Simulation summary

Within vdW-DF3-opt2, akimotoite (MgO₃Si) (R3̄, No. 148) is found to have a lattice constant a of 4.760 Å and a lattice constant c of 13.604 Å. In the lab, it shows a = 4.729, c = 13.559 Å (diffraction). Within rVV10, the calcium iron antimonide CaFe₄Sb₁₂ (Im3̄, No. 204) is found to have a lattice constant a of 9.304 Å. Measurements on it find a = 9.14 Å (powder, 3 K, diffraction). the potassium zinc tin selenide K₂ZnSn₂Se₆ (P4/ncc, No. 130) was studied in B3LYP, where its lattice constant a equals 8.653 Å and its lattice constant c equals 20.163 Å. When K2ZnSn2Se6 (P4/ncc) is measured, a = 8.151, c = 19.57 Å (293 K, diffraction). Within B3LYP, Cs3Nb2AsSe11 (Cc) is found to have a lattice constant a of 16.019 Å, a lattice constant b of 14.845 Å, a lattice constant c of 10.716 Å and a cell angle β of 96.62 degrees. Within rev-vdW-DF2, CsCu2I3 (Cmcm) is found to have a lattice constant a of 10.012 Å, a lattice constant b of 13.117 Å and a lattice constant c of 6.263 Å. In experiments on it, a = 10.548, b = 13.172, c = 6.097 Å (diffraction, on the paper's own axes). Within GGA-PBEsol, fluorite-type H₂Ti is found to have a lattice constant a of 4.376 Å. Experiment gives it a = 4.461 Å (fcc, made under electron beam, 1 Mrad/s, X-ray diffraction). Within r2SCAN+rVV10, SrGeO3 (Pm-3m) is found to have a lattice constant a of 3.793 Å. Within revTPSS, the Ca-Mg-Bi compound CaMg₂Bi₂ (P3̄m1, No. 164) is found to have a lattice constant a of 4.760 Å and a lattice constant c of 7.640 Å. As measured, it has a = 4.733, c = 7.678 Å (CaAl2Si2 type, trigonal, 300 K, neutron powder diffraction). Within B3LYP, pyrite-type O₂Ru is found to have a lattice constant a of 4.902 Å. Experiment gives it a = 4.859 Å (time-of-flight neutron powder diffraction). fcc Ag was studied in BEEF-vdW, where its lattice constant a equals 4.212 Å. When it is measured, a = 4.08 Å (cubic, 300 K). Within rev-vdW-DF2, Ga₂O₄Zn spinel is found to have a lattice constant a of 8.404 Å. Measurements on Ga2O4Zn (Fd-3m) find a = 8.37 Å (spinel). Within r2SCAN0, the cesium dysprosium cadmium selenide CsDyCdSe₃ (Cmcm, No. 63) is found to have a lattice constant a of 4.262 Å, a lattice constant b of 16.104 Å and a lattice constant c of 11.133 Å. In the lab, it shows a = 4.242, b = 15.827, c = 11.083 Å (153 K, diffraction, on the paper's own axes). Within AM05, ClF₆Na₃Sn₂ (R3̄c, No. 167) is found to have a lattice constant a of 5.818 Å and a lattice constant c of 44.154 Å. When ClF6Na3Sn2 (R-3c) is measured, a = 5.741, c = 43.503 Å (296 K, X-ray diffraction). Within GGA-PBEsol, 1T-S₂Ti is found to have a lattice constant a of 3.352 Å and a lattice constant c of 5.636 Å. In the lab, it shows a = 3.407, c = 5.695 Å (CdI2 type, single crystal, X-ray diffraction). Within MS2, benitoite (BaO₉Si₃Ti) is found to have a lattice constant a of 6.647 Å and a lattice constant c of 9.795 Å. In the lab, it shows a = 6.641, c = 9.758 Å (benitoite). the lithium iodide LiI (Fm3̄m, No. 225) was studied in LAK, where its lattice constant a equals 6.106 Å. When it is measured, a = 6.05 Å (rock-salt). perovskite F₃KNi (Pm3̄m, No. 221) was studied in BLYP, where its lattice constant a equals 4.098 Å. In experiments on it, a = 4.01 Å. Ag8SnSe6 (Pmn21) was studied in r2SCAN+rVV10 (remark: it relaxed far from the starting structure), where its lattice constant a equals 7.978 Å, its lattice constant b equals 7.766 Å and its lattice constant c equals 10.927 Å. When it is measured, a = 7.917, b = 7.822, c = 11.045 Å (diffraction, on the paper's own axes). rhombohedral Bi₂Se₃ (R3̄m, No. 166) was studied in BLYP (remark: it relaxed far from the starting structure), where its lattice constant a equals 4.293 Å and its lattice constant c equals 45.512 Å. Experimentally, Bi2Se3 (R-3m) has a = 4.138, c = 28.64 Å. Within SCAN, LiV3O8 (P21/m) is found to have a lattice constant a of 6.658 Å, a lattice constant b of 3.542 Å, a lattice constant c of 11.699 Å and a cell angle β of 104.58 degrees. Within vdW-DF2, the manganese zinc arsenide Mn₂ZnAs₂ (P3̄m1, No. 164) (remark: it relaxed far from the starting structure) is found to have a lattice constant a of 4.087 Å and a lattice constant c of 9.579 Å. Measurements on it find a = 4.099, c = 6.572 Å (diffraction). Within RPBE, beta-O₂Pb (P4₂/mnm, No. 136) is found to have a lattice constant a of 5.159 Å and a lattice constant c of 3.450 Å. Measurements on O2Pb (P42/mnm) find a = 4.952, c = 3.386 Å (plattnerite). CaCu5-type LaNi5 (P6/mmm) was studied in GGA-PBEsol, where its lattice constant a equals 4.916 Å and its lattice constant c equals 3.920 Å. Experiment gives it a = 5.018 Å (X-ray diffraction). Within vdW-DF-cx, red lead (O₄Pb₃) is found to have a lattice constant a of 8.834 Å and a lattice constant c of 6.676 Å. When it is measured, a = 8.806, c = 6.564 Å (tetragonal). Within HSE06+D3, rutile-type CrO₂ is found to have a lattice constant a of 4.348 Å and a lattice constant c of 2.909 Å. When CrO2 (P42/mnm) is measured, a = 4.41 Å. alpha-O₂Se was studied in r²SCAN, where its lattice constant a equals 8.441 Å and its lattice constant c equals 5.092 Å. Experimentally, it has a = 8.353, c = 5.051 Å (tetragonal). Within r2SCAN-L, the iron aluminum silicide Fe₃Al₂Si₄ (Cmcm, No. 63) is found to have a lattice constant a of 3.628 Å, a lattice constant b of 12.169 Å and a lattice constant c of 10.032 Å. Measurements on Fe3Al2Si4 (Cmcm) find a = 3.669, b = 12.385, c = 10.147 Å (293 K, diffraction, on the paper's own axes). Within AM05, C14 LaOs₂ is found to have a lattice constant a of 5.304 Å and a lattice constant c of 9.136 Å. Experimentally, it has a = 5.419, c = 9.083 Å (MgZn2 type (C14)). hexagonal B₂Ta was studied in revPBE+D3, where its lattice constant a equals 3.066 Å and its lattice constant c equals 3.273 Å. Measurements on it find a = 3.078, c = 3.265 Å (AlB2 type). Within r2SCAN+rVV10, the rhodium oxide Rh₂O₃ (R3̄c, No. 167) is found to have a lattice constant a of 5.129 Å and a lattice constant c of 13.813 Å. In the lab, Rh2O3 (R-3c) shows a = 5.13, c = 13.85 Å (powder). Within vdW-DF-cx, the chromium germanide Cr₅Ge₃ (I4/mcm, No. 140) is found to have a lattice constant a of 9.224 Å and a lattice constant c of 4.654 Å. In the lab, it shows a = 9.41, c = 4.783 Å (D8_m (W5Si3 type)). Within BEEF-vdW, BiO₁₂P₃Pb₃ (Cc, No. 9) is found to have a lattice constant a of 10.626 Å, a lattice constant b of 15.005 Å, a lattice constant c of 9.186 Å and a cell angle β of 125.25 degrees.